Si₂GeO₆ (C222, No. 21), uniaxial strain ε = -2% along [100] by PBEsol => lattice constant a 5.040 Å, lattice constant b 9.076 Å, lattice constant c 5.732 Å, density 2.848 g/cm³, mean distance to the nearest neighbour 1.628 Å, shortest distance from Si to its first shell of neighbours 1.610 Å
WReO₆ (P4/mmm, No. 123) by PBEsol => energy relative to the P4/mbm order 0.475 meV/atom
In₅GaSe₆, 2D slab, isotropic in-plane strain of +3% by PBEsol => energy relative to the unstrained cell 11.88 meV/atom, mean in-plane stress, positive in tension 1.958 N/m
WVSe2Te2 (P-6m2) by PBE (remark: doubtful: it includes the strain energy of another functional's geometry) => energy of formation -0.33 eV per atom
CuCdO₂ (P4/nmm, No. 129), lattice fixed to that of CuZnO₂ by PBEsol => mean distance to the nearest neighbour 2.056 Å, mean distance from the Cd site to its 4 nearest neighbours 2.159 Å
SnSi3Ge4 (Pm) by PBE => energy of formation 0.08 eV per atom
IrPtGe₂ (Pmn2₁, No. 31) by PET-OMat-S (machine-learned potential) => volume 16.4 Å³ per atom
VSnS₄ (P3̄m1, No. 164), uniaxial strain ε = +1% along [11̄00] by PBE+D3(BJ) => mean transverse strain -0.311 %
Sb₂Te₃ (antimony telluride) (R3̄m, No. 166) by PET-OMat-S+D3(BJ) (machine-learned potential) => volume 31.9 Å³ per atom [measured: volume 31.97 Å³/atom (302 K, diffraction)]
CdHgTe₂ (P6̄m2, No. 187), starting from the P6̄m2 structure by r²SCAN => energy of formation -0.23 eV per atom
HfSi₃O₈ (C222, No. 21) by r²SCAN => lowest optical phonon at the zone centre (negative if imaginary) 115.9 cm⁻¹, mean electronic relative permittivity 3.402, long-wavelength refractive index (mean over directions) 1.845
HgMgSeTe (R3m, No. 160) by RPBE => elastic constant C44 9.56 GPa, Poisson's ratio (Hill average) 0.350, longitudinal speed of sound in a polycrystal 3.122 km/s, transverse speed of sound in a polycrystal 1.501 km/s, elastic Debye temperature 155.3 K
Mg₃ZnSi₂O₈ (Pmc2₁, No. 26) by PBEsol => computed band gap 4.13 eV
MoCu3 (P-6m2) by PBEsol => energy of formation 0.20 eV per atom
Hg₂ZnTe₃ (Imm2, No. 44) by PET-OMAD-S+D3(BJ) (machine-learned potential) (remark: without LO-TO splitting) => top optical phonon 190 cm⁻¹
α-zirconium, -2.4% equibiaxial strain in (0001) by ADP (force field) => volume 22.8 Å³ per atom [measured: unstrained Zr (P63/mmc): volume 23.28 Å³/atom (diffraction)]